First-principles data

Calculations on monoclinic Sr2CuIn3 [Cm] with HSE06 yield a D(E) averaged from about 0.2 eV below to about 0.2 eV above E_F of 0.423 states/eV per atom.

With PBEsol, we obtain for orthorhombic Mo2TaNbC4 [Pmmm] a D(E) averaged from about 0.2 eV below to about 0.2 eV above E_F of 0.467 states/eV per atom, a VRH shear modulus G of 202.6 GPa, a VRH Young's modulus of 507.6 GPa, a VRH Poisson's ratio of 0.253, an aggregate compressional wave velocity V_P of 7.790 km/s and a transverse wave speed c_T in a polycrystalline solid of 4.481 km/s.

Calculations on orthorhombic Hf3TaCN3 [Immm] with LDA (VWN) yield a D(E) averaged from about 0.2 eV below to about 0.2 eV above E_F of 0.286 states/eV per atom.

With r2SCAN+rVV10, we obtain for α-ThSi2-type LaSi2 [I41/amd] a D(E) averaged from about 0.2 eV below to about 0.2 eV above E_F of 0.428 states/eV per atom.

With HSE06, we obtain for tetragonal BaRh2AsP [I4mm] a D(E) averaged from about 0.2 eV below to about 0.2 eV above E_F of 0.430 states/eV per atom.

Calculations on orthorhombic Ba2Cu3P [Pmm2] (using the Ba2Pd3P cell parameters) with MS0 yield a D(E) averaged from about 0.2 eV below to about 0.2 eV above E_F of 0.415 states/eV per atom.

With LDA, we obtain for Ge3C [R-3m] (on the lattice of Si3C) a D(E) averaged from about 0.2 eV below to about 0.2 eV above E_F of 0.169 states/eV per atom.

With rev-vdW-DF2+SOC, we obtain for cubic MnCo2Ge [Fm-3m] (uniaxially strained by +1.6% along [111]) a D(E) averaged from about 0.2 eV below to about 0.2 eV above E_F of 0.314 states/eV per atom, a largest local magnetic moment (spin contribution) of 3.010 Bohr magnetons and a highest atom-resolved orbital moment m_L in absolute value of 0.029 Bohr magnetons. When unstrained MnCo2Ge (Fm-3m) is measured, the ordered moment is 3.25 μB (for Mn, XMCD).

With HISS, we obtain for In2Au4AsBi [I4/mmm] (remark: doubtful: it relaxed to a cell whose proportions differ from the given one's by over 8%) a D(E) averaged from about 0.2 eV below to about 0.2 eV above E_F of 0.287 states/eV per atom.

Calculations on ScAlGe [Cmcm] with r2SCAN-L yield a D(E) averaged from about 0.2 eV below to about 0.2 eV above E_F of 0.307 states/eV per atom.

With AM05, we obtain for tetragonal MoCuZn [P4mm] a D(E) averaged from about 0.2 eV below to about 0.2 eV above E_F of 0.501 states/eV per atom.

Calculations on Sc2CH2 [P-3m1] with PBEsol yield a D(E) averaged from about 0.2 eV below to about 0.2 eV above E_F of 0.145 states/eV per atom.

With HSE06, we obtain for rhombohedral Mg2NiCu3 [R-3m] (using the Mg2IrCu3 cell parameters) a D(E) averaged from about 0.2 eV below to about 0.2 eV above E_F of 0.248 states/eV per atom.

Calculations on hexagonal RbKHgP [P63mc] (using the RbKNaP cell parameters) with PBEsol yield a D(E) averaged from about 0.2 eV below to about 0.2 eV above E_F of 0.690 states/eV per atom.

With rVV10, we obtain for monoclinic V4C3 [C2/m] a D(E) averaged from about 0.2 eV below to about 0.2 eV above E_F of 0.580 states/eV per atom.

With vdW-DF3-opt1, we obtain for trigonal LaCaCu2Ga2 [P-3m1] (using the SrCaCu2Ga2 cell parameters) a D(E) averaged from about 0.2 eV below to about 0.2 eV above E_F of 0.935 states/eV per atom.

Calculations on hexagonal MgZnAl [P-62m] with PBEsol yield a D(E) averaged from about 0.2 eV below to about 0.2 eV above E_F of 0.345 states/eV per atom.

Calculations on La4O [Pm-3m] (-2.4% biaxial strain in the (110) plane, other dimensions held) with r2SCAN yield a D(E) averaged from about 0.2 eV below to about 0.2 eV above E_F of 1.015 states/eV per atom, a strain energy per atom of 12.69 meV/atom and a mean in-plane stress (negative in compression) of -3.129 GPa.

Calculations on tetragonal Cd2OTe [I-42d] (ε_biax = +1.5% in the (001) plane) with LDA yield a D(E) averaged from about 0.2 eV below to about 0.2 eV above E_F of 0.155 states/eV per atom.

Calculations on trigonal V2Fe [P-3m1] (using the V2Ru cell parameters) with v2-sregTM yield a D(E) averaged from about 0.2 eV below to about 0.2 eV above E_F of 0.569 states/eV per atom.

Calculations on tetragonal ScRhGa5 [P4/mmm] with HISS yield a D(E) averaged from about 0.2 eV below to about 0.2 eV above E_F of 0.216 states/eV per atom.

With HSEsol+SOC, we obtain for orthorhombic Ta3Ru [Immm] a D(E) averaged from about 0.2 eV below to about 0.2 eV above E_F of 0.363 states/eV per atom and a mean Fermi speed of 6.164 10⁵ m/s.

With SG4, we obtain for TiV5Sb2 [P-4m2] a D(E) averaged from about 0.2 eV below to about 0.2 eV above E_F of 1.138 states/eV per atom.

With LDA, we obtain for hexagonal CaIrP [P-6m2] a D(E) averaged from about 0.2 eV below to about 0.2 eV above E_F of 0.636 states/eV per atom and a mean Fermi speed of 5.135 10⁵ m/s.

With WC, we obtain for orthorhombic Cu2GeS2Se [Imm2] a D(E) averaged from about 0.2 eV below to about 0.2 eV above E_F of 0.063 states/eV per atom.

With r2SCAN+rVV10, we obtain for trigonal Zr2SSe2Te [P3m1] a D(E) averaged from about 0.2 eV below to about 0.2 eV above E_F of 0.193 states/eV per atom.

With LDA (VWN), we obtain for tetragonal Li2Pd3Zn [P4/mmm] a D(E) averaged from about 0.2 eV below to about 0.2 eV above E_F of 0.200 states/eV per atom.

Calculations on hexagonal YNi3Cu2 [P6/mmm] with LDA yield a D(E) averaged from about 0.2 eV below to about 0.2 eV above E_F of 0.677 states/eV per atom.

Calculations on hexagonal YCu2Al3 [P6/mmm] (+3% shear deformation between [0001] and [11-20]) with r2SCAN yield a D(E) averaged from about 0.2 eV below to about 0.2 eV above E_F of 0.237 states/eV per atom, a strain energy per atom of 4.023 meV/atom and a shearing stress (τ) of 2.606 GPa.

Calculations on orthorhombic MgY2Co2 [Immm] (at a pressure of 1.5 GPa) with r2SCAN yield a D(E) averaged from about 0.2 eV below to about 0.2 eV above E_F of 0.498 states/eV per atom.

With PBEsol, we obtain for tetragonal Ba2N [P4/nmm] (using the Ba2O cell parameters) a D(E) averaged from about 0.2 eV below to about 0.2 eV above E_F of 0.632 states/eV per atom, an isotropically averaged Drude plasma energy of 2.241 eV, an intraband plasma energy for polarisation parallel to the basal plane of 2.668 eV, a Drude plasma energy ħω_p along the c axis of 0.911 eV, a ρ_0λ averaged over transport directions of 35.56 10⁻¹⁶ Ω m² and a basal-plane ρλ of 25.29 10⁻¹⁶ Ω m².

Calculations on hexagonal Au2Cu3In [P-62m] with LDA yield a D(E) averaged from about 0.2 eV below to about 0.2 eV above E_F of 0.322 states/eV per atom.